{"formula": "tetrataenite (NiFe)", "case": "+1.5% uniaxial strain along [100]", "xc": "GGA-PBEsol", "remark": "without LO-TO splitting", "highest-frequency Γ mode without LO–TO splitting [1/cm]": 301}
{"formula": "tetragonal FeRh2In", "sg": "#123", "case": "at 3 GPa", "xc": "GGA-PBEsol", "remark": "without LO-TO splitting", "highest-frequency Γ mode without LO–TO splitting [1/cm]": 233}
{"formula": "orthorhombic Rb2PbSb2", "sg": "#72", "case": "on the lattice of Cs2PbSb2", "xc": "HSE06 hybrid DFT", "remark": "without LO-TO splitting", "highest-frequency Γ mode without LO–TO splitting [1/cm]": 146}
{"formula": "PCl3", "sg": "P-1", "xc": "HSE06+D3(BJ)", "remark": "without LO-TO splitting", "highest-frequency Γ mode without LO–TO splitting [1/cm]": 519}
{"formula": "ilmenite-type MnNiO3", "case": "-1% biaxial strain in the (0001) plane", "xc": "GGA-PBEsol", "remark": "without LO-TO splitting", "highest-frequency Γ mode without LO–TO splitting [1/cm]": 646}
{"formula": "rhombohedral Mg2Ge3S3Se2", "sg": "#166", "xc": "PET-MAD-S 1.6 (machine-learned potential)", "remark": "without LO-TO splitting", "highest-frequency Γ mode without LO–TO splitting [1/cm]": 321}
{"formula": "tetragonal LuScAs2O8", "sg": "#119", "xc": "r2SCAN meta-GGA", "remark": "without LO-TO splitting", "highest-frequency Γ mode without LO–TO splitting [1/cm]": 915}
{"formula": "monoclinic CdZn2S3", "sg": "#9", "case": "at 2 GPa", "xc": "GGA-PBEsol", "remark": "without LO-TO splitting", "highest-frequency Γ mode without LO–TO splitting [1/cm]": 343}
{"formula": "ZrTi2O6", "sg": "Cm", "case": "at 7.5 GPa", "xc": "r2SCAN meta-GGA", "remark": "without LO-TO splitting", "highest-frequency Γ mode without LO–TO splitting [1/cm]": 836}
{"formula": "orthorhombic BaSc2S2Se2", "sg": "#66", "xc": "MACE-MPA-0 (machine-learned potential)", "remark": "without LO-TO splitting", "highest-frequency Γ mode without LO–TO splitting [1/cm]": 371}
{"formula": "alpha-TiPt", "case": "+2% biaxial strain in the (001) plane, other dimensions held", "xc": "GGA-PBEsol", "remark": "without LO-TO splitting", "highest-frequency Γ mode without LO–TO splitting [1/cm]": 229}
{"formula": "FeB-type TiSi", "sg": "#62", "case": "+1% biaxial strain in the (001) plane", "xc": "GGA-PBEsol", "remark": "without LO-TO splitting", "highest-frequency Γ mode without LO–TO splitting [1/cm]": 450}
{"formula": "rhombohedral ordered Si0.25Ge0.75", "sg": "#160", "xc": "MACE-MPA-0 (machine-learned potential)", "remark": "without LO-TO splitting", "highest-frequency Γ mode without LO–TO splitting [1/cm]": 335}
{"formula": "rhombohedral ordered AlAs0.2Sb0.8", "sg": "#160", "case": "at 1.5 GPa", "xc": "r2SCAN meta-GGA", "remark": "without LO-TO splitting", "highest-frequency Γ mode without LO–TO splitting [1/cm]": 368}
{"formula": "trigonal KAgPbF6", "sg": "#149", "xc": "GGA-PBEsol", "remark": "without LO-TO splitting", "highest-frequency Γ mode without LO–TO splitting [1/cm]": 465}
{"formula": "zinc blende InN", "case": "-1.5% biaxial strain in the (110) plane", "xc": "vdW-DF3-opt1", "remark": "without LO-TO splitting", "highest-frequency Γ mode without LO–TO splitting [1/cm]": 463, "measured": "InN (F-43m): highest zone-centre phonon = 457 cm⁻¹ (film, Raman scattering)"}
{"formula": "monoclinic Ag2Ga2GeO6", "sg": "#12", "case": "at 3 GPa", "xc": "GGA-PBEsol", "remark": "without LO-TO splitting", "highest-frequency Γ mode without LO–TO splitting [1/cm]": 666}
{"formula": "orthorhombic HfZr3CN3", "sg": "#25", "xc": "PET-OMat-S (machine-learned potential)", "remark": "without LO-TO splitting", "highest-frequency Γ mode without LO–TO splitting [1/cm]": 574}
{"formula": "tetragonal Ru2Ge3", "sg": "#116", "case": "+3% biaxial strain in the (001) plane", "xc": "GGA-PBEsol", "remark": "without LO-TO splitting", "highest-frequency Γ mode without LO–TO splitting [1/cm]": 309}
{"formula": "tetragonal Rb2In2PbSn", "sg": "#99", "case": "+5.4% shear strain between [001] and [110]", "xc": "HSE06 hybrid DFT", "remark": "without LO-TO splitting", "highest-frequency Γ mode without LO–TO splitting [1/cm]": 139}
{"formula": "rhombohedral In2Ga5Sb7", "sg": "#160", "xc": "MACE-MPA-0 (machine-learned potential)", "remark": "without LO-TO splitting", "highest-frequency Γ mode without LO–TO splitting [1/cm]": 196}
{"formula": "cubic CdSc3C", "sg": "#221", "xc": "MACE-MPA-0 (machine-learned potential)", "remark": "without LO-TO splitting", "highest-frequency Γ mode without LO–TO splitting [1/cm]": 369}
{"formula": "In3GaAlN5", "sg": "R3m", "case": "-1.5% biaxial strain in the (10-10) plane", "xc": "PET-OMat-S (machine-learned potential)", "remark": "without LO-TO splitting", "highest-frequency Γ mode without LO–TO splitting [1/cm]": 758}
{"formula": "cubic LaYAuZn", "sg": "#216", "xc": "PBEsol+SOC", "remark": "without LO-TO splitting", "highest-frequency Γ mode without LO–TO splitting [1/cm]": 131}
{"formula": "CaGeBr4", "sg": "C2/m", "xc": "DFT-LDA", "remark": "without LO-TO splitting", "highest-frequency Γ mode without LO–TO splitting [1/cm]": 239}
{"formula": "BaPdSiGe2", "sg": "I4mm", "xc": "MACE-MPA-0 (machine-learned potential)", "remark": "without LO-TO splitting", "highest-frequency Γ mode without LO–TO splitting [1/cm]": 256}
{"formula": "monoclinic B3AlN3As", "sg": "#8", "xc": "r2SCAN meta-GGA", "remark": "without LO-TO splitting", "highest-frequency Γ mode without LO–TO splitting [1/cm]": 982}
{"formula": "tetragonal ZrTiPt", "sg": "#107", "xc": "PET-OMat-S (machine-learned potential)", "remark": "without LO-TO splitting", "highest-frequency Γ mode without LO–TO splitting [1/cm]": 274}
{"formula": "Cs2CaSe2", "sg": "Ibam", "xc": "PET-OMAD-S (machine-learned potential)", "remark": "without LO-TO splitting", "highest-frequency Γ mode without LO–TO splitting [1/cm]": 271}
{"formula": "monoclinic Sc2H2O2SeS", "sg": "#6", "xc": "GGA-PBEsol", "remark": "without LO-TO splitting", "highest-frequency Γ mode without LO–TO splitting [1/cm]": 3087}
{"formula": "monoclinic K2HfCl2Br4", "sg": "#12", "xc": "SevenNet-l3i5 (machine-learned potential)", "remark": "without LO-TO splitting", "highest-frequency Γ mode without LO–TO splitting [1/cm]": 275}
{"formula": "tetragonal BaSe3", "sg": "#113", "case": "at 1.5 GPa", "xc": "GGA-PBEsol", "remark": "without LO-TO splitting", "highest-frequency Γ mode without LO–TO splitting [1/cm]": 242}